When NiAl$_7$ (space group Fmmm) is calculated with PBE, the density of states within about 0.4 eV of the Fermi level is 0.379 states/eV per atom. We ran PBEsol on a (110)-oriented Li$_2$AgIn surface (space group F$\bar{4}$3m) (4.6 Å film) and found that its work function is 3.46 eV. When a neutral missing nickel atom (v$_\text{Ni}$) in NiAs-type NiBi (32-atom cell, Ni-rich) is calculated with SevenNet-l3i5 (machine-learned potential), the defect formation energy is 0.17 eV. We ran PBE+D3(BJ) on BiSbSTe2 (space group C2/m) and found that its energy of formation is -0.20 eV per atom. We ran HSE06+D3(BJ)-ATM on a (11$\bar{2}$0)-oriented Ga$_3$AlAs$_4$ surface (space group R3m) (10.0 Å film) and found that its theoretical band gap is 1.32 eV. Experimentally, Ga0.75Al0.25As (alloy, F-43m) has a band gap of 1.81 eV (film, 300 K, direct, reflectivity). When a (010)-oriented HfWO$_4$ surface (space group Cmmm) (13.9 Å film) is calculated with LDA, the density of states within about 0.2 eV of the Fermi level is 0.722 states/eV per atom. When rock-salt LaTe is calculated with MACE-MPA-0 (machine-learned potential), the volume is 34.1 Å³ per atom. In experiments on LaTe (Fm-3m), the volume is 33.11 Å³/atom (diffraction). We ran PBEsol on As substituting for Bi in a sheet of BiSbSe3 (1 in 7) and found that its electron affinity is 5.01 eV. When a sheet of W2Te3S is calculated with PBEsol (remark: doubtful), the energy of formation is -0.24 eV per atom. We ran GW (G0W0 from PBE) on CdSnSi2O7 (space group C2) and found that its theoretical band gap is 4.62 eV. We ran r2SCAN on Ti$_2$IrCo (space group P4/mmm) and found that its density of states within about 0.4 eV of the Fermi level is 0.558 states/eV per atom and its largest spin moment on one atom is 1.605 μB. When Hf$_3$Ge$_3$N$_8$ (space group Imm2) is calculated with MACE-MPA-0 (machine-learned potential), the shear modulus (Hill average) is 68.27 GPa, the Young's modulus (Hill average) is 180.4 GPa and the Poisson's ratio (Hill average) is 0.321. We ran r2SCAN on B2 LuIr (space group Pm-3m) (remark: doubtful: the average over energy may be far from the value at the Fermi level itself, and can even change the other way) and found that its density of states within about 0.4 eV of the Fermi level is 0.345 states/eV per atom. We ran HSE06@PBE on GaAl$_2$P$_3$ (space group Imm2) and found that its theoretical band gap is 2.33 eV. When a (10$\bar{1}$0)-oriented MnBi surface (space group P6$_3$/mmc) (14.6 Å film) is calculated with WC, the density of states within about 0.2 eV of the Fermi level is 0.491 states/eV per atom, the spin polarisation near the Fermi level is 0.16 % and the largest spin moment on one atom is 3.545 μB. When selenium replacing sulfur (Se$_\text{S}$) in TaMoS$_2$Te$_2$ (space group P$\bar{6}$m2) (1 in 8) is calculated with r2SCAN, the density of states within about 0.4 eV of the Fermi level is 0.447 states/eV per atom. When the (100) surface of InAl4P3As2 (space group Imm2) (6.0 Å film) is calculated with LDA (remark: doubtful: it includes the strain energy of another functional's geometry), the surface energy is 1.01 J/m². When zinc-blende AlP is calculated with RPBE, the volume is 21.3 Å³ per atom. We ran PBEsol on Ca$_2$In$_2$SbAs (space group Pm) and found that its volume is 28.6 Å³ per atom. We ran PET-MAD-S 1.6 (machine-learned potential) on Al3Ga3P2As3Sb (space group Cm) and found that its longitudinal speed of sound in a polycrystal is 5.384 km/s, its transverse speed of sound in a polycrystal is 3.109 km/s and its elastic Debye temperature is 361.5 K. When a (0001)-oriented Fe$_2$PtNi$_9$ surface (space group P$\bar{3}$m1) (12.4 Å film) is calculated with r2SCAN, the density of states within about 0.2 eV of the Fermi level is 0.696 states/eV per atom, the spin polarisation near the Fermi level is -46.89 % and the largest spin moment on one atom is 3.338 μB. We ran HSE06@PBE on a (110)-oriented InAlGaAs$_3$ surface (space group C222$_1$) (16.5 Å film) and found that its theoretical band gap is 0.77 eV. When a (110)-oriented LiBeIrCu surface (space group F$\bar{4}$3m) (9.8 Å film) is calculated with PBE (remark: doubtful: it includes the strain energy of another functional's geometry), the surface energy is 1.34 J/m². When a neutral missing tungsten atom (v$_\text{W}$) (site 3 of 6) in W$_6$MoN$_7$ (space group Cm) (42-atom cell) is calculated with PBE, the density of states within about 0.4 eV of the Fermi level is 0.441 states/eV per atom. We ran PBEsol on copper replacing magnesium (Cu$_\text{Mg}$) in CdMg$_2$O$_3$ (space group I$\bar{4}$m2) (25% Cu) and found that its net spin moment of the cell is 1 μB and its largest spin moment on one atom is 0.709 μB. When a neutral missing oxygen atom (v$_\text{O}$) in CuO (space group P4$_2$/mmc) (32-atom cell) is calculated with PBEsol, the mean outward shift of the defect site's first shell of neighbours is -0.167 Å and the largest shift of a host atom is 0.171 Å. We ran PBEsol on Al$_8$C$_3$Ge$_3$ (space group Cm) and found that its density of states within about 0.4 eV of the Fermi level is 0.182 states/eV per atom. When a (111)-oriented PdMg$_3$ surface (space group Pm$\bar{3}$m) (12.0 Å film) is calculated with PBEsol (remark: doubtful), the density of states within about 0.2 eV of the Fermi level is 0.472 states/eV per atom. We ran PET-OMat-S+D3(BJ) (machine-learned potential) on a two-dimensional crystal of InTe (space group P6$_3$/mmc) (1 layer) and found that its energy of formation is -0.21 eV per atom. We ran rev-vdW-DF2 on arsenic replacing tellurium (As$_\text{Te}$) (site 1 of 6) in W$_2$SeTe$_3$ (space group Pm) (1 in 12) and found that its density of states within about 0.4 eV of the Fermi level is 0.315 states/eV per atom. We ran PBE on the (10-10) surface of delafossite CuRhO2 (space group R-3m) (3.6 Å film) and found that its mean distance to the nearest neighbour is 1.841 Å, its distance between the film's outermost nuclei is 2.978 Å and its shortest distance between two atoms is 1.800 Å. When the (100) surface of Au3In (space group Pmmn) (7.1 Å film) is calculated with LDA (VWN), the density of states within about 0.2 eV of the Fermi level is 0.434 states/eV per atom.